With B3LYP, we obtain for Ca2VN3 (C2/c) (under 2 GPa pressure) a calculated smallest direct gap of 3.332 eV.
Calculations on Hf2N2O (C2/c) with hybrid DFT (HSE06) yield a calculated electronic band gap of 3.2 eV.
With PET-MAD-S 1.6 (machine-learned potential), we obtain for B2 ScAg (Pm-3m) a polycrystalline longitudinal sound velocity of 4.454 km/s, a transverse elastic wave velocity in the polycrystal of 2.380 km/s and a Θ_D (elastic) of 291.4 K.
Calculations on PtPdSi2 (P2_1/m) with DFT-PBE yield a DOS within ~0.4 eV of E_F of 0.259 states/eV per atom.
With DFT-PBEsol, we obtain for half-Heusler ErNiSb (F-43m) a cell volume per atom of 20 A^3/atom. Measurements on ErNiSb (F-43m) find a volume of 20.55 Å³/atom (diffraction).
Calculations on ordered W0.25Mo0.75Te2 (Pmm2) with DFT-PBE yield a calculated smallest direct gap of 0.967 eV.
Calculations on FePtPdNi (Cmmm) (+1.5% biaxial strain in the (001) plane) with DFT-PBEsol yield a net magnetization of 1.1 μ_B/atom.
Calculations on rock salt gallium mononitride (Fm-3m) with vdW-DF-cx (remark: doubtful: it includes the strain energy of another functional's geometry) yield a relative total energy (P63mc phase taken as zero) of 146.1 meV atom⁻¹.
Calculations on NbTiN2Br2 (P-6m2) with DFT-PBEsol yield a cell volume per atom of 18 A^3/atom.
With DFT-PBEsol, we obtain for YSc4In3N8 (Pm) (biaxially strained by +2% in the (001) plane, cell otherwise fixed) an electron band mass of 0.34 m_0.
Calculations on In2AlP2Sb (Imm2) with DFT-PBEsol yield a distance from aluminum to the furthest atom in its first coordination sphere of 2.622 angstrom.
With DFT-PBEsol, we obtain for NbW2CN2 (P3m1) an E_f of -0.6 eV atom⁻¹.
With PBE+D3(BJ), we obtain for ordered WReSe3.5Te0.5 (Pm) (uniaxially strained by +3% along [100]) a lattice parameter a of 5.989 angstrom, a lattice parameter b of 3.221 angstrom, a length of lattice vector c of 12.87 angstrom, a crystal density of 9.502 g/cc, a mean nearest-neighbour (NN) spacing of 2.538 angstrom and a shortest Se–neighbor distance in the first coordination shell of 2.479 angstrom.
Calculations on epsilon-iron monosilicide (P2_13) (uniaxially strained by -3% along [111]) with GW (G₀W₀@PBE) (remark: doubtful: the gap is so narrow that the bands may be crossed or inverted) yield a calculated electronic band gap of 0.1 eV. Measurements on unstrained FeSi (P213) find a band gap of 0.04 eV (approximate value, correlation-induced gap).
With AM05, we obtain for Pb2TiNbO6 (P4/mmm) a N(E_F) of 0.252 states/eV per atom.
Calculations on wurtzite magnesium monoxide (P6_3mc) with GLLB-SC yield a directionally averaged hole effective mass (harmonic mean) of 1.003 m_0.
Calculations on HfNbC2 (R-3m) with TPSS yield a calculated electronic band gap of 0.0 eV.
Calculations on cubic perovskite CsCdF3 (Pm-3m) (+1% biaxial strain in the (111) plane) with DFT-PBEsol yield a cell volume per atom of 18 A^3/atom.
With r2SCAN+D3(BJ), we obtain for Rb5CuSe3 (P-62m) a calculated electronic band gap of 0.6 eV.
Calculations on LuGa3O6 (Cm) with DFT-PBE (remark: doubtful) yield a lowest ω_opt(Γ) (< 0 if imaginary) of 40.32 cm⁻¹.
Calculations on Nb2CrN3 (P-6m2) with DFT-PBEsol yield an E_f of -1.0 eV atom⁻¹.
With DFT-PBEsol, we obtain for In3Ga2AlAs6 (P-4m2) (uniaxially strained by +3.6% along [100]) a cell volume per atom of 26 A^3/atom.
With PET-OMat-S (machine-learned potential), we obtain for ordered Sc0.75In0.25N (C2/m) (uniaxially strained by -0.75% along [001]) a cell volume per atom of 12 A^3/atom.
Calculations on W2MoHfSi5 (Cm) with AM05 yield a DOS within ~0.2 eV of E_F of 0.072 states/eV per atom.